DFT results

Experimentally, ZnS (P63mc) has a = 3.82, c = 24.96 Å (8H). When 8H-zinc sulfide (P63mc) is calculated with DFT (PBE), the a-axis length is 3.846 angstrom and the cell parameter along the c axis is 25.15 angstrom.
We ran DFT (PBE) on S substituting for C in diniobium carbide (P-3m1) (doped with 25% sulfur) and found that its a-axis length is 3.220 angstrom, its cell parameter along the c axis is 4.974 angstrom, its mean distance between the dopant and its 6 nearest neighbours is 2.338 angstrom and its per-atom volume change ΔV/V0 is 5.554 %.
When Rb substituting for Ba in BaRh2 (Fd-3m) (1 in 8) is calculated with DFT (r2SCAN), the a-axis length is 7.868 angstrom, the mean distance between the dopant and its 16 nearest neighbours is 3.325 angstrom and the per-atom volume change ΔV/V0 is 0.168 %.
When Ga substituting for Zn (12-fold site) in SrZn13 (Fm-3c) (1-in-26 replacement) is calculated with DFT (PBEsol), the a-axis length is 12.07 angstrom, the mean distance between the dopant and its 12 nearest neighbours is 2.625 angstrom and the per-atom volume change ΔV/V0 is 0.825 %.
In the lab, ZrRuP (Pnma) shows a = 6.401, b = 3.868, c = 7.32 Å (on the paper's own axes). We ran DFT (PBEsol) on ZrRuP (Pnma) and found that its a-axis length is 6.401 angstrom, its b is 3.853 angstrom, its cell parameter along the c axis is 7.281 angstrom, its mass density is 8.258 g/cm3, its average nearest-neighbor distance is 2.502 angstrom and its closest atom–atom distance is 2.386 angstrom.
When InAlPSb (R3m) is calculated with DFT (PBE), the a-axis length is 4.265 angstrom, the cell parameter along the c axis is 21.35 angstrom, the mass density is 4.363 g/cm3, the average nearest-neighbor distance is 2.586 angstrom and the closest atom–atom distance is 2.541 angstrom.
We ran DFT (PBEsol) on Hf substituting for Y in cubic double perovskite barium yttrium ruthenate (1-in-4 replacement) and found that its a-axis length is 8.267 angstrom, its mean distance between the dopant and its 6 nearest neighbours is 2.096 angstrom and its per-atom volume change ΔV/V0 is -1.608 %.
We ran DFT (PBEsol) on Ni substituting for Si in C11b tungsten disilicide (10% Ni-doped, under -3.6% (001) epitaxial strain) and found that its a-axis length is 3.089 angstrom, its cell parameter along the c axis is 8.063 angstrom, its mean distance between the dopant and its 10 nearest neighbours is 2.559 angstrom and its per-atom volume change ΔV/V0 is 1.532 %.
When Zn2SSe (P-4m2) is calculated with DFT (PBEsol), the a-axis length is 3.884 angstrom and the cell parameter along the c axis is 5.491 angstrom.
When Ga substituting for Si in ordered Ge1.5Si1.5N4 (P-6) (1-in-6 replacement) is calculated with DFT (LDA), the a-axis length is 7.845 angstrom, the cell parameter along the c axis is 2.994 angstrom, the mean distance between the dopant and its 4 nearest neighbours is 1.868 angstrom and the per-atom volume change ΔV/V0 is 2.235 %.
We ran DFT (PBEsol) on a two-dimensional structure of tin diselenide and found that its a-axis length is 3.804 angstrom, its average nearest-neighbor distance is 2.710 angstrom, its thickness excluding van der Waals radii is 3.177 angstrom and its mean nearest-neighbour (NN) distance of selenium for a coordination number of 3 is 2.710 angstrom.
When Mg substituting for In (next to 12 In) in AuAg4In3 (P-6m2) (1 in 12) is calculated with DFT (PBEsol), the a-axis length is 3.029 angstrom, the cell parameter along the c axis is 19.54 angstrom, the mean distance between the dopant and its 12 nearest neighbours is 3.202 angstrom and the per-atom volume change ΔV/V0 is -0.854 %.
We ran DFT (PBEsol) on Pb substituting for Ge in a sheet of GeSe (1 in 16) and found that its a-axis length is 3.964 angstrom, its b is 4.113 angstrom, its thickness excluding van der Waals radii is 2.861 angstrom, its mean distance between the dopant and its 3 nearest neighbours is 2.854 angstrom and its relative change in area per atom is 1.404 %.
We ran DFT (PBE) on P substituting for Si (site 3 of 5) in GeSi5 (P2/m) (1-in-20 replacement) and found that its a-axis length is 6.741 angstrom, its b is 3.900 angstrom, its cell parameter along the c axis is 9.455 angstrom, its mean distance between the dopant and its 4 nearest neighbours is 2.378 angstrom and its per-atom volume change ΔV/V0 is -0.903 %.
We ran DFT (PBE) on Al2PAs (Cm) and found that its a-axis length is 6.876 angstrom, its b is 3.974 angstrom, its cell parameter along the c axis is 6.879 angstrom, its mass density is 2.995 g/cm3, its average nearest-neighbor distance is 2.410 angstrom and its mean nearest-neighbour (NN) distance of aluminum for a coordination number of 4 is 2.433 angstrom.
We ran rev-vdW-DF2 on Pt2SSeTe2 (Pm) and found that its a-axis length is 4.984 angstrom, its b is 3.897 angstrom and its cell parameter along the c axis is 6.747 angstrom.
When Co2Al (P-3m1) is calculated with DFT (PBEsol), the a-axis length is 3.963 angstrom, the cell parameter along the c axis is 4.878 angstrom, the mass density is 7.249 g/cm3, the average nearest-neighbor distance is 2.412 angstrom and the closest atom–atom distance is 2.402 angstrom.
When In substituting for Si (site 3 of 3) in ordered PtGe0.25Si0.75 (Pm) (doped with 8.33% indium) is calculated with DFT (PBE), the a-axis length is 5.737 angstrom, the b is 3.667 angstrom, the cell parameter along the c axis is 6.099 angstrom, the mean distance between the dopant and its 8 nearest neighbours is 2.773 angstrom and the per-atom volume change ΔV/V0 is 1.791 %.
When TaWS3Te (P3m1) is calculated with rev-vdW-DF2, the a-axis length is 3.340 angstrom and the cell parameter along the c axis is 12.61 angstrom.
As measured, PbCl2 (Pnma) has a = 7.608, b = 4.525, c = 9.03 Å (on the paper's own axes) and a density of 5.85 g/cm³ (293 K). We ran DFT (PBEsol) on cotunnite (lead chloride) (Pnma) and found that its a-axis length is 7.539 angstrom, its b is 4.482 angstrom, its cell parameter along the c axis is 9.065 angstrom, its mass density is 6.030 g/cm3, its average nearest-neighbor distance is 2.846 angstrom and its closest atom–atom distance is 2.828 angstrom.
Experimentally, HgTe (F-43m) has a = 6.43 Å (zincblende, 298 K) and a density of 8.079 g/cm³ (single crystal, 290 K). When coloradoite (mercury telluride) is calculated with DFT (PBEsol), the a-axis length is 6.510 angstrom, the mass density is 7.903 g/cm3, the average nearest-neighbor distance is 2.819 angstrom and the closest atom–atom distance is 2.819 angstrom.
When Ga substituting for Pb in Pb2Bi2Te5 (P-3m1) (doped with 12.5% gallium) is calculated with r2SCAN+rVV10, the a-axis length is 4.461 angstrom, the cell parameter along the c axis is 18.26 angstrom, the mean distance between the dopant and its 3 nearest neighbours is 2.609 angstrom and the per-atom volume change ΔV/V0 is -0.675 %.
We ran DFT (PBE) on Ge substituting for Si (site 2 of 2) in LaSi2TaO8 (I-4m2) (1-in-6 replacement) and found that its a-axis length is 6.948 angstrom, its cell parameter along the c axis is 6.073 angstrom, its mean distance between the dopant and its 4 nearest neighbours is 1.780 angstrom and its per-atom volume change ΔV/V0 is 1.165 %.
We ran DFT (PBE) on C substituting for N (4-fold site) in Zr3N2O3 (Cmc21) (doped with 25% carbon) and found that its a-axis length is 4.037 angstrom, its b is 10.78 angstrom, its cell parameter along the c axis is 10.84 angstrom, its mean distance between the dopant and its 4 nearest neighbours is 2.223 angstrom and its per-atom volume change ΔV/V0 is 1.255 %.
We ran DFT (r2SCAN) on As substituting for Sb in ordered Zr0.5Ti0.5AlSb (F222) (doped with 25% arsenic) and found that its a-axis length is 5.353 angstrom, its b is 9.131 angstrom, its cell parameter along the c axis is 9.365 angstrom, its mean distance between the dopant and its 14 nearest neighbours is 3.098 angstrom and its per-atom volume change ΔV/V0 is -3.500 %.
We ran DFT (PBEsol) on Ge2SiN4 (Pm) and found that its a-axis length is 7.940 angstrom, its b is 3.037 angstrom, its cell parameter along the c axis is 7.945 angstrom, its mass density is 4.591 g/cm3, its average nearest-neighbor distance is 1.793 angstrom and its β (conventional cell) is 120.0 deg.
We ran DFT (r2SCAN) on Pb2SnSeTe2 (Imm2) and found that its a-axis length is 4.490 angstrom, its b is 6.369 angstrom, its cell parameter along the c axis is 13.62 angstrom, its mass density is 7.398 g/cm3, its average nearest-neighbor distance is 3.081 angstrom and its closest atom–atom distance is 3.009 angstrom.
When CrMoO6 (Pm) is calculated with PBE+D3(BJ) (remark: doubtful), the a-axis length is 4.241 angstrom and the cell parameter along the c axis is 4.945 angstrom.
We ran DFT (LDA) on AgCu2Sn (P21/m) and found that its a-axis length is 4.841 angstrom, its b is 4.346 angstrom, its cell parameter along the c axis is 5.628 angstrom and its β (conventional cell) is 91.89 deg.
We ran DFT (PBE) on ordered In0.5Ga0.5P0.5As0.5 (R3m) and found that its a-axis length is 4.137 angstrom and its cell parameter along the c axis is 40.68 angstrom.
When HfZrTiN3 (P3m1) is calculated with DFT (r2SCAN), the a-axis length is 3.159 angstrom and the cell parameter along the c axis is 7.693 angstrom.
When HfNbCN (P4/mmm) is calculated with DFT (PBE), the a-axis length is 3.185 angstrom, the cell parameter along the c axis is 4.556 angstrom, the mass density is 10.69 g/cm3, the average nearest-neighbor distance is 2.252 angstrom and the closest atom–atom distance is 2.252 angstrom.